Computed values

We ran Tersoff (force field) on Ge3Si (P3m1) (-3% biaxial strain in the (0001) plane) and found that its volume is 20.9 Å³ per atom. When Sr2TiPbO6 (I4/m) is calculated with DFT-PBEsol (remark: doubtful), the hole mass (harmonic mean over directions) is 2.332 m_e. We ran DFT-PBEsol on Cd3Y2Pb3 (P-6m2) and found that its density of states within about 0.2 eV of the Fermi level is 0.467 states/eV per atom. When B2 CoFe is calculated with SevenNet-0 (machine-learned potential), the volume is 11.5 Å³ per atom. Experiment gives it a volume of 11.66 Å³/atom (diffraction). When Ba2SnTiO6 (P4/mmm) is calculated with DFT-PBE, the calculated smallest direct gap is 2.570 eV. When TiMo3N4 (P-3m1) is calculated with RPBE, the calculated band gap is 0.00 eV. When TiSiO4 (titanium orthosilicate) (P-421m) is calculated with DFT (LDA), the mean electron mass is 1.95 electron masses. We ran HSE03 on AlB3N4 (Imm2) (1.5 GPa) and found that its calculated band gap is 3.56 eV. We ran DFT-PBE on CuSbS2 (copper antimony disulfide) (C2/c) and found that its volume is 21.9 Å³ per atom. When CuSbS2 (Pnma) is measured, the volume is 20.70 Å³/atom (diffraction). We ran rSCAN on Cs2Pb2Cl3Br3 (P-4m2) and found that its hole mass (harmonic mean over directions) is 0.214 m_e. When Au3Ag3Sn2 (Pmm2) (+0.8% uniaxial strain along [010]) is calculated with PET-OMAD-S (machine-learned potential), the energy relative to the unstrained cell is 0.244 meV/atom and the uniaxial stress, positive in tension is 0.493 GPa. When TiCuSb (P63/mmc) is calculated with DFT-PBE, the energy of formation is -0.16 eV per atom.